DFT results

Task: estimate the HISS result for monoclinic Ni7CoGe4 (Pm).
Answer: density of states within about 0.4 eV of the Fermi level 0.269 states/eV per atom

Q: What does HSE03 give for the (10-10) surface of Fe3As (P63/mmc) (8.7 Å film)?
A: The magnetic moment is 2.15 μB per atom.

Q: What does rVV10 give for orthorhombic ZrW3S6Te2 (Imm2)?
A: The formation energy is -0.76 eV per atom.

Task: estimate the GGA-PBEsol result for a neutral platinum-on-gold antisite (Pt(Au)) in tetragonal AuPt2Sc3 (P4/mmm) (relative to the pure elements, supercell of 24 atoms).
Answer: formation energy -0.64 eV

Q: What does GGA-PBEsol give for cubic Co (Fm-3m)?
A: The density of states within about 0.4 eV of the Fermi level is 1.115 states/eV per atom, the spin polarisation near the Fermi level is -63.32 % and the largest spin moment on one atom is 1.682 μB.
Experiment gives Co (cubic close-packed (fcc), nanocrystalline, Fm-3m) an ordered moment of 1.8 μB (film, 21.6 nm, for Co, 300 K, SQUID magnetometry).

Task: estimate the GGA-PBEsol result for substitutional phosphorus on the selenium site (P(Se)) in cubic Y4AsSe3 (Pm-3m) (1 out of 12) (remark: doubtful).
Answer: substitution energy -0.11 eV

Task: estimate the LDA result for a (11-20) slab of rhombohedral CuAu3 (R-3m) (7.1 Å slab).
Answer: calculated band gap 0.00 eV
Experimentally, bulk CuAu3 (ordered L1_2, Pm-3m) has a band gap of 0 eV (metallic, no gap).

Q: What does r2SCAN+SOC give for a neutral titanium-on-indium antisite (Ti(In)) in orthorhombic BiInTi6 (Amm2) (relative to the pure elements, supercell of 32 atoms) (remark: doubtful: it includes the strain energy of another functional's geometry)?
A: The formation energy is 0.90 eV.

Q: What does GGA-PBEsol give for substitutional mercury on the gallium site (Hg(Ga)) in orthorhombic GaAu2Sr5 (Fmmm) (1 out of 4)?
A: The substitution energy is -0.53 eV.

Task: estimate the r²SCAN result for Cs2AgCuBr6 (I4/mmm).
Answer: volume 32.0 Å³ per atom

Q: What does optB88-vdW give for a neutral Br vacancy (5-fold site) in KSnFBr2 (P21/m) (30-atom cell, from the pure elements) (remark: doubtful: it includes the strain energy of another functional's geometry)?
A: The formation energy is 3.64 eV.

Q: What does HSE give for a (100) slab of orthorhombic ordered Cd0.2Zn0.8S (Imm2) (7.7 Å slab)?
A: The ionization energy is 6.75 eV.

Q: What does GGA-PBEsol give for trigonal Sn2Ti6O (P-3m1)?
A: The lowest optical phonon at the zone centre (negative if imaginary) is 99.03 cm⁻¹.

Q: What does r2SCAN+rVV10 give for a neutral Cd-on-K antisite (8-fold site) in K4CdCl6 (R-3c) (44-atom cell)?
A: The net spin moment of the cell is 1 μB and the largest spin moment on one atom is 0.489 μB.

Q: What does r²SCAN give for substitutional scandium on the yttrium site (Sc(Y)) (next to 1 Sn, 6 Y and 7 Zn) in orthorhombic SnZn5Y6 (Immm) (dopant: Sc, 16.7%)?
A: The lattice constant a is 5.034 Å, the lattice constant b is 7.119 Å, the lattice constant c is 15.15 Å, the mean distance from the doped site to its 14 nearest neighbours is 3.238 Å and the change in volume per atom is -3.010 %.

Q: What does TM give for substitutional rhenium on the copper site (Re(Cu)) in wurtzite-stannite Cu2MgSiS4 (1 out of 8)?
A: The net spin moment of the cell is 2 μB.